Simulation summary

rhombohedral FrFeF6 (francium iron fluoride) (R-3); HSE06 (remark: without LO-TO splitting); top optical phonon: 685 cm⁻¹
tetragonal W2Cu3Zn intermetallic (P4/mmm); PBEsol (remark: without LO-TO splitting); top optical phonon: 239 cm⁻¹
monoclinic InGaAl4N3P3 (Cm); SevenNet-l3i5 (machine-learned potential) (remark: without LO-TO splitting); top optical phonon: 616 cm⁻¹
HfPt2Se5Te (P3m1); r²SCAN+D3(BJ) (remark: without LO-TO splitting); top optical phonon: 231 cm⁻¹
monoclinic PbBiO2F (P21/m), uniaxial [001] strain of -0.75%; r2SCAN (remark: without LO-TO splitting); top optical phonon: 484 cm⁻¹
monoclinic ordered Ca2Se0.5S2.5 (Cm), at the lattice parameters of Ba4SeS5; PBEsol (remark: without LO-TO splitting); top optical phonon: 360 cm⁻¹
trigonal In4NAs2P (P3m1); PBEsol (remark: without LO-TO splitting); top optical phonon: 496 cm⁻¹
alpha-NbPd3; PET-OMat-S (machine-learned potential) (remark: without LO-TO splitting); top optical phonon: 196 cm⁻¹
orthorhombic Pt5Pb3 intermetallic (Cmmm), at the lattice parameters of Rh5Pb3; PBEsol (remark: without LO-TO splitting); top optical phonon: 176 cm⁻¹
tetragonal TaF4 (tantalum(IV) fluoride) (I4/mmm), -3% (001) biaxial strain, out-of-plane dimension fixed; HSE06+D3(BJ) (remark: without LO-TO splitting); top optical phonon: 660 cm⁻¹
tetragonal NbNi4 intermetallic (I4/m), at the lattice parameters of NbPt4; HSE06 (remark: without LO-TO splitting); top optical phonon: 131 cm⁻¹
hexagonal CsCl (caesium chloride) (P63/mmc); PET-OMat-S (machine-learned potential) (remark: without LO-TO splitting); top optical phonon: 129 cm⁻¹ [observed: CsCl (Pm-3m): highest zone-centre phonon 101 cm⁻¹ (film, far-infrared transmission)]
orthorhombic In2Ga2N3As (Pmm2); r2SCAN (remark: without LO-TO splitting); top optical phonon: 558 cm⁻¹
tetragonal W3V intermetallic (P4/mmm); LDA (remark: without LO-TO splitting); top optical phonon: 297 cm⁻¹
hexagonal MgLaSn intermetallic (P63/mmc); SevenNet-0 (machine-learned potential) (remark: without LO-TO splitting); top optical phonon: 232 cm⁻¹
cubic Al3BN4 (P-43m); r²SCAN+D4 (remark: without LO-TO splitting); top optical phonon: 791 cm⁻¹
orthorhombic Rb2Au2HfS4 (rubidium gold hafnium sulfide) (C222); HISS+SOC (remark: without LO-TO splitting); top optical phonon: 373 cm⁻¹
rhombohedral CB4Cl6O (R3m), 1.5 GPa; HSE06+D3(BJ) (remark: without LO-TO splitting); top optical phonon: 2268 cm⁻¹
ZrAlSe (P4/nmm), on the lattice of ZrGaSe; SevenNet-0 (machine-learned potential) (remark: without LO-TO splitting); top optical phonon: 379 cm⁻¹
theta-aluminium oxide (C2/m), uniaxial [010] strain of -1.5%; r2SCAN (remark: without LO-TO splitting); top optical phonon: 849 cm⁻¹ [observed: unstrained Al2O3 (corundum, R-3c): highest zone-centre phonon 751 cm⁻¹ (ceramic, Raman backscattering)]
NbMo2Pt (P4/mmm); PET-MAD-S 1.6 (machine-learned potential) (remark: without LO-TO splitting); top optical phonon: 236 cm⁻¹
orthorhombic ordered Sn0.5Si0.5HfO4 (Cmmm); r2SCAN (remark: without LO-TO splitting); top optical phonon: 825 cm⁻¹
rhombohedral Ir4Cu3 intermetallic (R3), 20 GPa; PBEsol (remark: without LO-TO splitting); top optical phonon: 258 cm⁻¹
Ta2W (I4/mmm); r2SCAN (remark: without LO-TO splitting); top optical phonon: 174 cm⁻¹